DFT results

DFT-r2SCAN gives the (010) surface of Sb4SeTe5 [C2/m] (8.5 Å film) a calculated smallest direct gap of 0.866 eV.
SCAN gives a (100)-oriented NbNO surface [I4₁md] (7.8 Å thick) a calculated smallest direct gap of 1.891 eV. Experimentally, NbNO (P21/c) has a band gap of 2.3 eV (film, 40 nm, (100) face, absorption edge from transmittance and reflectance).
PBEsol+D3 predicts that MgCd₂SeTe₂ [P3m1] has a calculated smallest direct gap of 0.737 eV.
HSE06@PBE predicts that a (110)-oriented rutile-type silicon(IV) oxide surface (14.8 Å thick) has a calculated smallest direct gap of 5.903 eV. In the lab, bulk SiO2 (P42/mnm) shows an optical gap of 8.75 eV (single crystal, 290 K, optical absorption threshold).
PBE0@PBE gives a two-dimensional structure of indium monobromide [Cmcm] (1L nanosheet) a calculated smallest direct gap of 3.956 eV. In experiments on bulk InBr (Cmcm), the smallest direct gap is 2.33 eV (2 K, polarised reflection).
DFT (LDA) predicts that a (010)-oriented sodium bisulfide surface [P2₁/m] (9.0 Å thick) has a calculated smallest direct gap of 3.089 eV.
HSE06@PBE predicts that a (101̄0)-oriented gallium mononitride surface (8.3 Å thick) has a calculated smallest direct gap of 2.876 eV. Experiment gives bulk GaN (wurtzite, P63mc) a band gap of 3.44 eV (300 K).
PBE0@PBE gives LiCaAlF6 [P312] a calculated smallest direct gap of 11.06 eV. As measured, LiCaAlF6 (P-31c) has a band gap of 12.65 eV (single crystal, synchrotron VUV reflection and luminescence excitation spectra).
HSEsol gives a (112̄0)-oriented ordered Al₀.₅In₀.₅CuO₂ surface [P3̄m1] (6.2 Å thick) a calculated smallest direct gap of 1.690 eV.
DFT-PBE gives the (110) surface of zinc-blende AlP [F-43m] (9.7 Å film) a calculated smallest direct gap of 1.323 eV. In experiments on bulk AlP (F-43m), the smallest direct gap is 3.6 eV (298 K).
r2SCAN+D4 predicts that a (110)-oriented zinc-blende cadmium monoxide surface (7.3 Å thick) has a calculated smallest direct gap of 0.901 eV. Experiment gives bulk CdO (Fm-3m) a smallest direct gap of 2.3 eV (approximate).
DFT-PBE predicts that a (110)-oriented chalcopyrite In₀.₅Ga₀.₅P surface (6.0 Å thick) has a calculated smallest direct gap of 0.845 eV. Experimentally, bulk In0.5Ga0.5P (alloy, F-43m) has a band gap of 1.98 eV.